Calculated properties

Co₄PtGa₅ (R-3m) / r2SCAN meta-GGA / max. atomic moment 1.28 μB / μ_0M_s 0.00 T / magnitude of the spin polarisation P at the Fermi energy 0.00 % / E(lowest non-FM order) − E(FM) -28 meV per magnetic atom
IrSi₂ (P4/mmm) / r2SCAN+rVV10 / max. atomic moment 0.33 μB / μ_0M_s 0.12 T / magnitude of the spin polarisation P at the Fermi energy 36 % / E(lowest non-FM order) − E(FM) 7.2 meV per magnetic atom
Gd₂AsO₂ (P-1) / r2SCAN meta-GGA / max. atomic moment 6.84 μB / μ_0M_s 0.00 T / E(lowest non-FM order) − E(FM) -7 meV per magnetic atom
LiBaN₂ (Amm2) / r2SCAN meta-GGA / max. atomic moment 0.27 μB / μ_0M_s 0.00 T / E(lowest non-FM order) − E(FM) -32 meV per magnetic atom
YCoGe (P4/nmm) / r2SCAN meta-GGA / max. atomic moment 1.40 μB / μ_0M_s 0.00 T / magnitude of the spin polarisation P at the Fermi energy 0.00 % / E(lowest non-FM order) − E(FM) -39 meV per magnetic atom
Ag₂CrF₆ (P321) / r2SCAN meta-GGA / max. atomic moment 2.15 μB / μ_0M_s 0.18 T / E(lowest non-FM order) − E(FM) 61 meV per magnetic atom
CaMnBi₂ (P4/nmm) / r2SCAN+rVV10 / max. atomic moment 4.24 μB / μ_0M_s 0.00 T / magnitude of the spin polarisation P at the Fermi energy 0.00 % / E(lowest non-FM order) − E(FM) -262 meV per magnetic atom; vs experimental value: ordered moment 3.68 μB (single crystal, for Mn, 50 K, single-crystal neutron diffraction)
VAsO₃ (R-3) / r2SCAN+rVV10 (remark: the magnetic order is undecided) / max. atomic moment 1.38 μB / μ_0M_s 0.00 T